Simulation summary

| Compound | Space group | Case | Functional | Remark | Static relative permittivity | observed |
|---|---|---|---|---|---|---|
| Zr4N2O5 | I4cm, #108 | - | r2SCAN | - | 26.9 | - |
| ScB4N5 | I-4, #82 | - | PBEsol | - | 12.6 | - |
| KO3Br | P21/m, #11 | in the KO3Cl lattice | PBEsol | - | 5.3 | unstrained KO3Br (R3m): static permittivity = 7.3 (295 K, dielectric measurement at 2 MHz) |
| B1 RbCl | - | - | PBEsol | - | 5.3 | static permittivity = 5 (at 2 MHz) |
| KH2PO3S | Cm | +2% biaxial strain in the (001) plane | PBEsol | - | 7.1 | - |
| ordered Hf0.5Ti0.5O2 | P-421m, #113 | (001) biaxial strain, ε = -1.6% | PBEsol | - | 81.5 | unstrained Hf0.5Ti0.5O2 (phase not stated): static permittivity = 34.6 (ceramic, furnace-cooled (low) form) |
| cesium uranium oxide Cs2UO4 | I4/mmm, #139 | (001) biaxial strain, ε = +1.5% | PBEsol | - | 13.7 | - |
| ordered MgS0.5Se0.25Te0.25 | P3m1, #156 | (0001) biaxial strain, ε = +2% | PBEsol | - | 8.0 | - |
| nickel lead chloride NiPbCl6 | R-3, #148 | - | PBEsol | doubtful | 22.8 | - |
| rubidium thallium scandium telluride RbTlSc2Te4 | P-6m2, #187 | - | PBEsol | doubtful | 19.9 | - |
| Cs2N3Cl | P4/mbm | - | PBEsol | - | 7.7 | - |
| BaSrO2 | P-6m2 | -2% uniaxial strain along [11-20] | PBEsol | - | 18.3 | - |
| gallium niobium oxide GaNbO4 | Pnc2, #30 | - | PBEsol | - | 26.2 | - |
| calcium cadmium phosphide CaCd2P2 | P-3m1, #164 | - | PBEsol | doubtful | 22.0 | - |
| BaAlGeH | P3m1 | +1.5% uniaxial strain along [0001], other dimensions held | PBEsol | doubtful | 20.4 | - |
| Rb2Sn2O3 | R-3m | +2.4% shear strain between [1-100] and [0001] | PBEsol | doubtful | 10.6 | - |